Simulation summary

crystal & space group & case & functional & remark & result & measured \\
\hline
Zn4BeSSe4 & R3m, No. 160 & - & r2SCAN & - & density ρ 4.893 g/cm³; mean distance to the closest neighbouring atom 2.349 Å; unit-cell edge length a 3.898 Å; lattice parameter c 47.86 Å; mean Zn-site bond distance (CN = 4) 2.409 Å & - \\
Pb4SeS2Te & C2/m & - & HSEsol & - & calculated band gap 0.7 eV & - \\
TiAgAl2 & P-6m2 & - & PET-OMAD-S (machine-learned potential) & without LO-TO splitting & highest phonon wavenumber at q = 0 (without LO–TO splitting) 356 cm-1 & - \\
SnGa2Te & I-42d, No. 122 & - & B1WC & - & calculated minimum vertical band gap 0.768 eV & - \\
LuRb3Cl6 & R-3, No. 148 & - & HISS & - & cell volume per atom 35 A^3/atom & - \\
cubic perovskite NbBaO3 & Pm-3m, No. 221 & - & LDA+SOC & - & cell volume per atom 13 A^3/atom & volume = 13.18 Å³/atom (diffraction) \\
CuAl & P6/mmm, No. 191 & under uniaxial strain of -1.2% in the [1-100] direction & EAM (force field) & - & cell volume per atom 15 A^3/atom & unstrained CuAl (C2/m): volume = 14.03 Å³/atom (diffraction) \\
PbTi2Sr3O9 & P-3m1, No. 164 & - & HSE06 & - & ΔE_f -2.7 eV per atom & - \\
CdS & C2, No. 5 & - & PBEsol & - & unit-cell edge length a 6.945 Å; cell length b 4.011 Å; lattice parameter c 9.416 Å; density ρ 5.487 g/cm³; mean distance to the closest neighbouring atom 2.540 Å; average distance between S and its 4 nearest neighbours 2.547 Å & CdS (hexagonal, P63mc): density = 4819 kg/m³, or 4.819 g/cm³ (single crystal, 298 K) \\
Ga3PtMg3Ge2 & P-62m, No. 189 & - & LDA & - & density of states N(E) averaged over approximately E_F ± 0.2 eV 0.163 states/eV per atom & - \\
AlKSiO4 & I-4, No. 82 & - & r2SCAN & - & harmonic mean of the directional hole effective masses 2.421 m0 & - \\
Sn2Pb2SeTe3 & R3m, No. 160 & - & PBEsol0 & without LO-TO splitting & highest phonon wavenumber at q = 0 (without LO–TO splitting) 147 cm-1 & - \\
YHBrI & P6_3mc, No. 186 & under an applied pressure of 2 GPa & r²SCAN+D3(BJ) & without LO-TO splitting & highest phonon wavenumber at q = 0 (without LO–TO splitting) 1067 cm-1 & - \\
Ga2AlPSb2 & P3m1 & -2% biaxial strain in the (10-10) plane & HSE06 & - & strain energy per atom 8.882 meV atom⁻¹; direction-averaged in-plane stress σ_ip (positive for tension) -2.782 GPa & - \\
NiPtSr & Imma, No. 74 & - & MACE-MPA-0 (machine-learned potential) & - & cell volume per atom 19 A^3/atom & - \\
Ga3InP2Sb2 & Pm, No. 6 & under uniaxial strain of -1.5% in the [100] direction & r²SCAN+SOC & - & density of states N(E) averaged over approximately E_F ± 0.2 eV 0.028 states/eV per atom; strain energy per atom 2.255 meV atom⁻¹; uniaxial stress (tension positive) -1.891 GPa & - \\
InB3P4 & P-4m2, No. 115 & - & MACE-MPA-0 (machine-learned potential) & - & cell volume per atom 14 A^3/atom & - \\
TiZrBa2O6 & Fm-3m, No. 225 & - & r²SCAN+D3(BJ)-ATM & - & ΔE_f -3.5 eV per atom & - \\
SiGe3 & I-42d, No. 122 & - & LDA & doubtful: it includes the strain energy of another functional's geometry & ΔE_f 0.0 eV per atom & - \\
MoWO4 & Cmmm, No. 65 & under uniaxial strain of -1.5% in the [001] direction & HSE06 & - & calculated band gap 0.0 eV & - \\
Ga4Al4TeSe7 & P3m1 & +2% uniaxial strain along [11-20], other dimensions held & HSE06+D3(BJ) & - & calculated band gap 1.2 eV & - \\
LiNaCsAs & R3m, No. 160 & - & r2SCAN & - & cell volume per atom 33 A^3/atom & - \\
PtGe2 & Fm-3m, No. 225 & - & PBEsol & without LO-TO splitting & highest phonon wavenumber at q = 0 (without LO–TO splitting) 172 cm-1 & - \\
PbPd2Mn & Fm-3m, No. 225 & - & optPBE-vdW & - & incompressibility 94 GPa & - \\